Computed values

LaPd3B in No. 221, pressure: 4 GPa by r2SCAN -> density of states within about 0.2 eV of the Fermi level 0.814 states/eV per atom
w-BN in P63mc by GW (G0W0@PBE) -> calculated band gap 6.82 eV [measured: BN (hexagonal, P63/mmc): band gap = 6.0 eV]
Mn2SSe in No. 156, (10-10) biaxial strain, ε = +1.6% by PBEsol (remark: not the ground state) -> lattice constant c 6.642 Å, density 3.952 g/cm³, mean distance to the nearest neighbour 2.436 Å, shortest distance from Mn to its first shell of neighbours 2.406 Å, longest distance from Mn to its first shell of neighbours 2.555 Å, strain normal to the (10-10) plane -1.881 %
WZ AlAs by PBEsol -> elastic constant C33 146.7 GPa, elastic constant C44 30.94 GPa
As2Sb2SeTe5, sheet by HSE06 -> calculated smallest direct gap 0.806 eV
AlCu in No. 59, (010) plane strained biaxially by +3.6%, remaining dimensions unchanged by PET-MAD-S 1.6 (machine-learned potential) (remark: without LO-TO splitting) -> top optical phonon 298 cm⁻¹
B6NP2As3 in No. 156 by PBEsol -> density of states within about 0.4 eV of the Fermi level 0.040 states/eV per atom
RhCo2Ag in P3m1 by r2SCAN -> calculated band gap 0.00 eV
MgF2 in No. 74, relaxed from Imma by PBE -> static permittivity 3.5 [measured: MgF2 (P42/mnm): static permittivity = 5.5]
TiSiTe, sheet, at the lattice parameters of ZrSiTe by r2SCAN -> lowest optical phonon at the zone centre (negative if imaginary) 63.55 cm⁻¹
In4Sb3P in No. 215 by PET-OMat-S (machine-learned potential) -> lowest optical phonon at the zone centre (negative if imaginary) 37.10 cm⁻¹
CrVBi2 in No. 164, (0001) plane strained biaxially by +1.6%, remaining dimensions unchanged by SevenNet-0 (machine-learned potential) (remark: doubtful: it relaxed to a cell whose proportions differ from the given one's by over 8%) -> energy relative to the unstrained cell 4.508 meV/atom, mean in-plane stress, positive in tension 1.913 GPa
AuGaSe2 in I-42m by PBE -> density 7.173 g/cm³, mean distance to the nearest neighbour 2.561 Å, lattice constant a 7.021 Å, lattice constant c 7.977 Å, mean distance from the Au site to its first shell of neighbours 3.090 Å
GaAlN2 in No. 156, +1% strain applied along the [0001] axis by PBEsol -> energy relative to the unstrained cell 1.134 meV/atom, uniaxial stress, positive in tension 3.442 GPa
ZrHf3O8 in No. 8 by SevenNet-l3i5 (machine-learned potential) (remark: without LO-TO splitting) -> top optical phonon 760 cm⁻¹
spinel CdAl2S4 in Fd-3m by WC -> calculated smallest direct gap 2.510 eV [measured: CdAl2S4 (I-4): optical gap = 3.94 eV (assuming a direct transition, at 85 K, from optical transmittance and reflectance, on a single crystal)]
AlSb in No. 216 by LDA (remark: without LO-TO splitting) -> top optical phonon 316 cm⁻¹ [measured: highest zone-centre phonon = 319 cm⁻¹ (infrared reststrahlen reflectivity)]
SrHCl in No. 129 by PBE+D3(BJ) -> lowest optical phonon at the zone centre (negative if imaginary) 100.2 cm⁻¹, mean electronic relative permittivity 3.584, long-wavelength refractive index (mean over directions) 1.893, birefringence (extraordinary less ordinary index) -0.002
WNbGe2Si2 in P4mm by PET-MAD-S 1.6 (machine-learned potential) -> volume 14.7 Å³ per atom
PdPtGe2 in No. 31 by MACE-MPA-0 (machine-learned potential) -> energy of formation -0.48 eV per atom
MoFe2B4 in No. 71, -1.5% strain applied along the [001] axis by LDA (VWN) -> net moment 0.18 μB per atom
SrCaMg4Sb4 in No. 10 by PBEsol -> volume 28.7 Å³ per atom
Sn4S5Se3 in Cm, -3% biaxial strain in the (001) plane by PBEsol -> volume 23.2 Å³ per atom
GeSb2Te4, sheet by HSE06@PBE (remark: doubtful: differences from other cells or methods may come from unequal k-meshes, smearings or other settings) -> calculated smallest direct gap 0.862 eV
CdPb2Te3 in No. 164 by PBE -> energy of formation -0.36 eV per atom
FeCoPtNi in No. 47, (001) biaxial strain, ε = +1.6% by SevenNet-l3i5 (machine-learned potential) -> volume 12.5 Å³ per atom
MoCo3GeSi3 in No. 146 by PBEsol -> lattice constant a 6.396 Å, lattice constant c 8.135 Å, density 7.425 g/cm³, mean distance to the nearest neighbour 2.322 Å, shortest distance from Mo to its first shell of neighbours 2.430 Å, longest distance from Mo to its first shell of neighbours 2.847 Å
Cu3S2 in No. 99 by WC -> density of states within about 0.2 eV of the Fermi level 0.595 states/eV per atom
Mg2ZnO3 in No. 164, (0001) plane strained biaxially by +1.5%, remaining dimensions unchanged by HSE06@PBE -> calculated band gap 4.75 eV
TaTiGe2 in No. 59, at the lattice parameters of HfTiGe2 by rev-vdW-DF2 -> calculated band gap 0.00 eV
PbBi2SnO6 in No. 146 by rSCAN -> calculated smallest direct gap 2.663 eV
NbC in No. 225, at the lattice parameters of VC by LDA (VWN) -> density of states within about 0.2 eV of the Fermi level 0.294 states/eV per atom, mean Fermi velocity 9.409 10⁵ m/s